DFT results

tetragonal Ag$_2$Cu$_2$Al$_3$ (space group I4mm, no. 107), (001) plane strained biaxially by -0.5% by SevenNet-l3i5 (machine-learned potential) (remark: doubtful: it relaxed to a cell whose proportions differ from the given one's by over 8%) -> strain energy 0.094 meV atom⁻¹, mean in-plane stress σ$_∥$ (positive = tensile) -0.169 GPa
rhombohedral Bi$_2$RuFeO$_6$ (space group R3, no. 146), under uniaxial strain of -1.5% in the [0001] direction by DFT (PBE) -> net magnetization 0.39 μB per atom
rhombohedral PbZn$_3$S$_4$ (space group R3m, no. 160), lattice fixed to that of PbCd$_3$S$_4$ by DFT (PBE) -> avg. NN distance r$_{NN}$ 2.572 Å, Zn-site bond length averaged over the 4 nearest neighbours 2.536 Å
SrNi2As2 (space group I4/mmm) by RPBE -> cell volume per atom 19.1 Å^3/atom
orthorhombic Sr$_2$HfTiO$_6$ (space group Pmm2, no. 25) by DFT (PBE) (remark: doubtful: it includes the strain energy of another functional's geometry) -> E$_f$ -3.25 eV/atom
CuMnO2 (space group P-1), +1.2% biaxial strain in the (100) plane by PET-OMat-S (machine-learned potential) -> strain energy 2.812 meV atom⁻¹, mean in-plane stress σ$_∥$ (positive = tensile) 3.128 GPa
ordered HfS$_{0.5}$Se$_{0.5}$Te (space group P3m1, trigonal), ordered P3m1 structure with 40% unlike-atom pairs by r²SCAN+rVV10 -> average DOS within approximately ±0.4 eV of the Fermi level 0.169 states/eV per atom
orthorhombic Ge$_2$ZrTiO$_6$ (space group Pmm2, no. 25) by DFT (LDA) -> cell volume per atom 12.6 Å^3/atom
BiF3 (space group Pnma) by SevenNet-0+D3(BJ) (machine-learned potential) -> cell volume per atom 13.4 Å^3/atom; vs experimental value: BiF3 (Fm-3m): volume = 12.10 Å³/atom (295 K, diffraction)
W$_2$Se$_3$S, free-standing 2D crystal by DFT (PBEsol) (remark: doubtful) -> VBM depth below vacuum 5.43 eV
rhombohedral MgAl (space group R$\bar{3}$m, no. 166) by DFT (PBE) -> cell volume per atom 19.6 Å^3/atom
orthorhombic W$_3$MoSe$_8$ (space group Imm2, no. 44), (001) plane strained biaxially by +0.5% by DFT (LDA) (remark: doubtful) -> m$_e$* 0.50 m_0
rhombohedral Sc$_4$IrCuAl$_2$ (space group R$\bar{3}$m, no. 166) by DFT (PBE) -> lattice parameter a 4.689 Å, length of lattice vector c 22.95 Å, crystallographic density D$_x$ 5.579 g/cm3, avg. NN distance r$_{NN}$ 2.860 Å, minimum first-shell distance around Sc 2.849 Å, longest Sc bond length in the first coordination shell 2.882 Å
trigonal GeSi$_3$ (space group P3m1, no. 156) by DFT (PBEsol) (remark: doubtful: the gap is so narrow that the bands may be inverted) -> m$_e$* 0.27 m_0
tetragonal Th$_2$SbN$_2$ (space group I4/mmm, no. 139), (001) plane strained biaxially by -3% by CHGNet 0.3.0 (machine-learned potential) -> frequency of the lowest Γ-point optical mode (negative values denote imaginary frequencies) 50.09 cm^-1
Ti2CrN3 (space group C2/c) by MACE-MPA-0 (machine-learned potential) -> polycrystalline shear modulus in the Voigt-Reuss-Hill approximation 122.1 GPa, E$_{Hill}$ 311.8 GPa, ω$_{max}$(Γ) of the simulation cell 545.0 cm^-1, configurational energy (C2/m ordering taken as zero) -15.26 meV atom⁻¹, ν$_H$ 0.277, isotropic aggregate V$_P$ 8.277 km/s
monoclinic Y$_2$GaAl$_3$N$_6$ (space group Cm, no. 8) by MACE-MPA-0 (machine-learned potential) -> bulk modulus 145 GPa
Ca2In2O5 (space group Ima2) by DFT (PBEsol) (remark: without LO-TO splitting) -> highest optical phonon frequency at Γ 652 cm^-1
orthorhombic NiAuSn$_8$ (space group C222, no. 21), +4.5% strain along the [001] axis, no transverse cell relaxation by PET-OMAD-S (machine-learned potential) -> strain energy 13.37 meV atom⁻¹, uniaxial normal stress (compression negative) 3.839 GPa
monoclinic InGa$_2$N$_3$ (space group Cm, no. 8), (100) plane strained biaxially by +2% by DFT (PBE) -> longest Ga bond length in the first coordination shell 2.072 Å, perpendicular strain ε$_⊥$ along the (100) normal -0.961 %
K2MgTiO4 (space group Pmm2) by DFT (PBEsol) (remark: doubtful) -> reciprocal of the direction-averaged inverse hole effective mass 1.680 m_0
MgGe2TeO6 (space group Fm-3m) by DFT (PBEsol) -> E$_f$ -1.18 eV/atom
K2PbSnO3 (space group C2), -1% biaxial strain in the (001) plane by SevenNet-l3i5 (machine-learned potential) -> cell volume per atom 22.2 Å^3/atom
orthorhombic Al$_2$B$_4$N$_3$Sb$_3$ (space group Amm2, no. 38) by HSEsol -> theoretical band gap 0.00 eV
orthorhombic BaBiO$_2$Cl (space group Cmcm, no. 63), biaxially strained by +2% in the (001) plane, cell otherwise fixed by DFT (LDA) -> avg. NN distance r$_{NN}$ 2.484 Å, minimum first-shell distance around O 2.183 Å, longest O bond length in the first coordination shell 2.183 Å
kieserite-type MgH$_2$SeO$_5$ (space group C2/c, no. 15), under uniaxial strain of +1.5% in the [010] direction by DFT (PBE) -> theoretical band gap 3.40 eV
Ni4AuCuSn2 (space group Amm2), +1% uniaxial strain along [100], other dimensions held by DFT (PBEsol) -> average DOS within approximately ±0.2 eV of the Fermi level 0.589 states/eV per atom, strain energy 1.007 meV atom⁻¹, uniaxial normal stress (compression negative) 2.480 GPa
trigonal HgZnSTe (space group P3m1, no. 156) by revPBE -> polycrystalline shear modulus in the Voigt-Reuss-Hill approximation 16.80 GPa, E$_{Hill}$ 44.72 GPa, elastic stiffness coefficient c$_{11}$ 67.82 GPa, elastic stiffness coefficient c$_{12}$ 35.36 GPa, elastic stiffness coefficient c$_{13}$ 28.13 GPa, elastic stiffness coefficient c$_{33}$ 78.08 GPa
tetragonal Rb$_6$BiAs (space group P4/mmm, no. 123), external pressure of 6 GPa by DFT (PBEsol) -> m$_e$* 0.14 m_0
hexagonal Zr$_3$Co$_3$Ge$_2$Si (space group P$\bar{6}$, no. 174) by RPBE -> net magnetization 0.15 μB per atom
orthorhombic PdSi, (010) plane strained biaxially by +1.6% by PET-OMAD-S (machine-learned potential) -> cell volume per atom 14.6 Å^3/atom; vs experimental value: unstrained PdSi (Pnma): volume = 14.65 Å³/atom (diffraction)
hexagonal RbPb$_2$PBr$_2$ (space group P$\bar{6}$m2, no. 187), (0001) plane strained biaxially by +1% by DFT (PBE) -> lattice parameter a 4.344 Å, length of lattice vector c 12.47 Å, crystallographic density D$_x$ 5.628 g/cm3, avg. NN distance r$_{NN}$ 3.202 Å, minimum first-shell distance around Br 3.385 Å, longest Br bond length in the first coordination shell 3.393 Å